DFT results

RuCo5 [P-62m] by HSE12 (remark: doubtful: the cell isn't fully relaxed) -> net magnetic moment μ 2.14 Bohr magnetons per atom
tetragonal USb2 [P4/nmm] by HSEsol -> net magnetic moment μ 0.00 Bohr magnetons per atom
HNiOCl [Cm], spins up-up-down by PBEsol+SOC -> net magnetic moment μ 0.17 Bohr magnetons per atom
RePt2SSe5 [P3m1] by rVV10 -> net magnetic moment μ 0.11 Bohr magnetons per atom
Mn2AlB2 MAB phase [Cmmm] by TASK -> net magnetic moment μ 0.96 Bohr magnetons per atom
hexagonal Co3GeTe2 [P6_3/mmc] by r2SCAN+rVV10 -> net magnetic moment μ 0.26 Bohr magnetons per atom
monoclinic CrAsSe4 [C2/m], FM configuration by HSEsol -> net magnetic moment μ 0.35 Bohr magnetons per atom
tetragonal AlRh2Np2 [P4/mbm] by optPBE-vdW -> net magnetic moment μ 1.38 Bohr magnetons per atom
triclinic C10H10FeN4O10 [P-1], at p = 4.5 GPa by DFT-r2SCAN -> net magnetic moment μ 0.11 Bohr magnetons per atom
MnGe [P213], +1% biaxial strain in the (111) plane by DFT-r2SCAN -> net magnetic moment μ 1.29 Bohr magnetons per atom; vs measured: unstrained MnGe (cubic B20 (FeSi type), P213): saturation moment per atom = 1 μB (ceramic, high-field magnetisation)
orthorhombic NiIrMnTa [Pmmm] by DFT-r2SCAN -> net magnetic moment μ 0.70 Bohr magnetons per atom
trigonal Al2CuCo3 [P3m1], at p = 1.5 GPa by v2-sregTM -> net magnetic moment μ 0.66 Bohr magnetons per atom
cubic VPrO3 [Pm-3m] by DFT-PBEsol -> net magnetic moment μ 0.51 Bohr magnetons per atom
orthorhombic Ni4CoPt [Pmmm], fixed MnCoNi4 cell by DFT-PBEsol -> net magnetic moment μ 0.74 Bohr magnetons per atom
orthorhombic MoMnAs2 [Pmn2_1], FM configuration by DFT (LDA) -> net magnetic moment μ 0.63 Bohr magnetons per atom
CrBiTe2 [R-3m], at 3 GPa by DFT-r2SCAN -> net magnetic moment μ 0.00 Bohr magnetons per atom
cubic WMnBa2O6 [Fm-3m], at p = 10 GPa by DFT-r2SCAN -> net magnetic moment μ 0.50 Bohr magnetons per atom
orthorhombic PtCo2PdGe2 [Amm2], at p = 1.5 GPa by vdW-DF2 -> net magnetic moment μ 0.00 Bohr magnetons per atom
cubic Fe2BeSi [Fm-3m], fixed CoFe2Si cell by DFT (LDA) -> net magnetic moment μ 0.25 Bohr magnetons per atom
hexagonal NiPdBa2Sb2 [P-6m2] by GAM -> net magnetic moment μ 0.07 Bohr magnetons per atom
orthorhombic AlFe2B2 [Cmmm] by DFT-HSE06 -> net magnetic moment μ 0.62 Bohr magnetons per atom; vs measured: net moment = 0.48 μB/atom (at 2 K, by magnetometry, on a single crystal)
orthorhombic AgNiRh2Co2 [Amm2] by DFT-PBEsol -> net magnetic moment μ 0.94 Bohr magnetons per atom
cubic SnFeCe3 [Pm-3m] by DFT-PBEsol -> net magnetic moment μ 0.22 Bohr magnetons per atom
CrRh4RuAl2 [P4/mmm] by DFT (LDA) -> net magnetic moment μ 0.23 Bohr magnetons per atom